Simulation summary

Compound  Symmetry  Theory  Remark  Result  experiment
trigonal Li$_2$MgO$_2$  P$\bar{3}$m1  G0W0 with the Bethe-Salpeter equation (from r2SCAN)  -  calculated optical gap by G0W0 and the Bethe-Salpeter equation 7.65 eV; energy of the lowest direct exciton by G0W0 and the Bethe-Salpeter equation 7.65 eV; calculated binding energy of the exciton that the optical gap counts 0.71 eV  -
orthorhombic Sc$_3$BO$_6$  Pnma  G0W0 with the Bethe-Salpeter equation (from r2SCAN)  estimated for the indirect exciton, with the direct one at 6.17 eV  calculated optical gap by G0W0 and the Bethe-Salpeter equation 5.97 eV  -
rhombohedral ZnIn$_2$SnO$_6$  R3  G0W0 with the Wannier-Mott model (from r2SCAN)  with the binding by the Wannier-Mott model  calculated optical gap by G0W0 and the Bethe-Salpeter equation 3.19 eV  -
monoclinic Sr$_2$AuTaO$_6$  P2$_1$/m  G0W0 with the Bethe-Salpeter equation (from r2SCAN)  -  calculated optical gap by G0W0 and the Bethe-Salpeter equation 1.89 eV; energy of the lowest direct exciton by G0W0 and the Bethe-Salpeter equation 1.89 eV; calculated binding energy of the exciton that the optical gap counts 0.78 eV  -
monoclinic NaTlS$_3$  Cm  G0W0 with the Wannier-Mott model (from r2SCAN)  estimated for the indirect exciton, with the direct one at 2.41 eV, and with the binding by the Wannier-Mott model  calculated optical gap by G0W0 and the Bethe-Salpeter equation 2.21 eV  -
rhombohedral ScInTe$_3$  R3m  G0W0 with the Wannier-Mott model (from r2SCAN)  estimated for the indirect exciton, with the direct one at 1.61 eV, and with the binding by the Wannier-Mott model  calculated optical gap by G0W0 and the Bethe-Salpeter equation 1.50 eV  -
YScO3  Ibca  G0W0 with the Bethe-Salpeter equation (from r2SCAN)  -  calculated optical gap by G0W0 and the Bethe-Salpeter equation 5.70 eV; energy of the lowest direct exciton by G0W0 and the Bethe-Salpeter equation 5.72 eV; calculated binding energy of the exciton that the optical gap counts 0.54 eV  YScO3 (amorphous): band gap 6.0 eV (film)
orthorhombic calcium titanate  Pnma  G0W0 with the Bethe-Salpeter equation (from r2SCAN)  -  calculated optical gap by G0W0 and the Bethe-Salpeter equation 3.92 eV; energy of the lowest direct exciton by G0W0 and the Bethe-Salpeter equation 3.92 eV; calculated binding energy of the exciton that the optical gap counts 0.34 eV  band gap 3.5 eV (approximate value)
KNaO  P4/nmm  G0W0 with the Bethe-Salpeter equation (from r2SCAN)  estimated for the indirect exciton, with the direct one at 4.36 eV  calculated optical gap by G0W0 and the Bethe-Salpeter equation 4.25 eV  -
BaSnS2  P21/c  G0W0 with the Wannier-Mott model (from r2SCAN)  estimated for the indirect exciton, with the direct one at 2.80 eV, and with the binding by the Wannier-Mott model  calculated optical gap by G0W0 and the Bethe-Salpeter equation 2.65 eV  band gap 2.4 eV (monoclinic)
orthorhombic Rb$_2$PdO$_2$  Immm  G0W0 with the Bethe-Salpeter equation (from r2SCAN)  estimated for the indirect exciton, with the direct one at 2.05 eV  calculated optical gap by G0W0 and the Bethe-Salpeter equation 1.82 eV  -
orthorhombic zinc germanium nitride  Pna2$_1$  G0W0 with the Wannier-Mott model (from r2SCAN)  with the binding by the Wannier-Mott model  calculated optical gap by G0W0 and the Bethe-Salpeter equation 3.39 eV; energy of the lowest direct exciton by G0W0 and the Bethe-Salpeter equation 3.39 eV  band gap 3.3 eV (approximate value)
Cs2TeO3  P321  G0W0 with the Bethe-Salpeter equation (from r2SCAN)  estimated for the indirect exciton, with the direct one at 4.49 eV  calculated optical gap by G0W0 and the Bethe-Salpeter equation 4.28 eV  -
monoclinic Li$_2$TeO$_4$ (lithium tellurate)  P2$_1$/c  G0W0 with the Bethe-Salpeter equation (from r2SCAN)  estimated for the indirect exciton, with the direct one at 4.57 eV  calculated optical gap by G0W0 and the Bethe-Salpeter equation 4.41 eV  -
Ag2Mg2TeO6  C2/m  G0W0 with the Bethe-Salpeter equation (from r2SCAN)  estimated for the indirect exciton, with the direct one at 3.00 eV  calculated optical gap by G0W0 and the Bethe-Salpeter equation 2.80 eV  -
Sc2MoO6  P321  G0W0 with the Bethe-Salpeter equation (from r2SCAN)  estimated for the indirect exciton, with the direct one at 3.25 eV  calculated optical gap by G0W0 and the Bethe-Salpeter equation 3.13 eV  -
orthorhombic Ca$_3$Sn$_2$O$_7$  Cmc2$_1$  G0W0 with the Bethe-Salpeter equation (from r2SCAN)  -  calculated optical gap by G0W0 and the Bethe-Salpeter equation 4.67 eV; energy of the lowest direct exciton by G0W0 and the Bethe-Salpeter equation 4.73 eV; calculated binding energy of the exciton that the optical gap counts 0.40 eV  -
Al4CO4  Cmc21  G0W0 with the Bethe-Salpeter equation (from r2SCAN)  estimated for the indirect exciton, with the direct one at 5.84 eV  calculated optical gap by G0W0 and the Bethe-Salpeter equation 5.69 eV  -
trigonal Tl$_6$Si$_2$O$_7$  P$\bar{3}$  G0W0 with the Wannier-Mott model (from r2SCAN)  with the binding by the Wannier-Mott model  calculated optical gap by G0W0 and the Bethe-Salpeter equation 2.69 eV  -
orthorhombic ScAsO$_3$  Pnma  G0W0 with the Bethe-Salpeter equation (from r2SCAN)  estimated for the indirect exciton, with the direct one at 4.14 eV  calculated optical gap by G0W0 and the Bethe-Salpeter equation 3.68 eV  -
perite (PbBiO$_2$Cl)  -  G0W0 with the Wannier-Mott model (from r2SCAN)  with the binding by the Wannier-Mott model  calculated optical gap by G0W0 and the Bethe-Salpeter equation 3.34 eV; energy of the lowest direct exciton by G0W0 and the Bethe-Salpeter equation 3.36 eV  optical gap 2.45 eV (at an unstated temperature, by diffuse reflectance, on a powder)
CdZn4S5  I-4  G0W0 with the Wannier-Mott model (from r2SCAN)  with the binding by the Wannier-Mott model  calculated optical gap by G0W0 and the Bethe-Salpeter equation 3.27 eV; energy of the lowest direct exciton by G0W0 and the Bethe-Salpeter equation 3.27 eV  CdZn4S5 (alloy, F-43m): band gap 3.25 eV (film, 190 nm, optical absorption)
rhombohedral TlSbO$_3$  R$\bar{3}$  G0W0 with the Bethe-Salpeter equation (from r2SCAN)  estimated for the indirect exciton, with the direct one at 3.89 eV  calculated optical gap by G0W0 and the Bethe-Salpeter equation 3.60 eV  -
monoclinic Mg$_2$AuTaO$_6$  P2$_1$/m  G0W0 with the Bethe-Salpeter equation (from r2SCAN)  estimated for the indirect exciton, with the direct one at 2.32 eV  calculated optical gap by G0W0 and the Bethe-Salpeter equation 2.15 eV  -
Lu2(CN2)3  R32  G0W0 with the Bethe-Salpeter equation (from r2SCAN)  -  calculated optical gap by G0W0 and the Bethe-Salpeter equation 4.86 eV; energy of the lowest direct exciton by G0W0 and the Bethe-Salpeter equation 4.90 eV; calculated binding energy of the exciton that the optical gap counts 1.01 eV  -
orthorhombic Bi$_2$Al$_4$O$_9$  Pbam  G0W0 with the Bethe-Salpeter equation (from r2SCAN)  -  calculated optical gap by G0W0 and the Bethe-Salpeter equation 4.40 eV; energy of the lowest direct exciton by G0W0 and the Bethe-Salpeter equation 4.40 eV; binding energy of the lowest singlet exciton on G0W0's levels 0.409 eV  -
orthorhombic Bi$_2$W$_2$O$_9$  Pbcn  G0W0 with the Bethe-Salpeter equation (from r2SCAN)  estimated for the indirect exciton, with the direct one at 3.63 eV  calculated optical gap by G0W0 and the Bethe-Salpeter equation 3.55 eV  Bi2W2O9 (aurivillius-like): band gap 3.0 eV
Föppl-structure lithium peroxide  -  G0W0 with the Bethe-Salpeter equation (from r2SCAN)  -  calculated optical gap by G0W0 and the Bethe-Salpeter equation 4.35 eV; energy of the lowest direct exciton by G0W0 and the Bethe-Salpeter equation 4.35 eV; calculated binding energy of the exciton that the optical gap counts 1.98 eV  optical gap 3.0 eV (powder, 295 K, UV/Vis diffuse reflectance)
FeSi-type ruthenium monosilicide  -  G0W0 with the Wannier-Mott model (from r2SCAN)  estimated for the indirect exciton, with the direct one at 0.55 eV, and with the binding by the Wannier-Mott model  calculated optical gap by G0W0 and the Bethe-Salpeter equation 0.43 eV  band gap 0.26 eV (electrical transport)
orthorhombic Mg$_2$HgZnS$_4$  Pmn2$_1$  G0W0 with the Wannier-Mott model (from r2SCAN)  with the binding by the Wannier-Mott model  calculated optical gap by G0W0 and the Bethe-Salpeter equation 3.26 eV; energy of the lowest direct exciton by G0W0 and the Bethe-Salpeter equation 3.26 eV  -
tetragonal Ba$_3$Sc$_2$O$_6$  I4/mmm  G0W0 with the Bethe-Salpeter equation (from r2SCAN)  -  calculated optical gap by G0W0 and the Bethe-Salpeter equation 3.25 eV; energy of the lowest direct exciton by G0W0 and the Bethe-Salpeter equation 3.25 eV; calculated binding energy of the exciton that the optical gap counts 0.55 eV  -
monoclinic SrTeO$_4$ (strontium tellurate)  P2$_1$/c  G0W0 with the Bethe-Salpeter equation (from r2SCAN)  -  calculated optical gap by G0W0 and the Bethe-Salpeter equation 4.46 eV; energy of the lowest direct exciton by G0W0 and the Bethe-Salpeter equation 4.47 eV; binding energy of the lowest singlet exciton on G0W0's levels 0.936 eV  -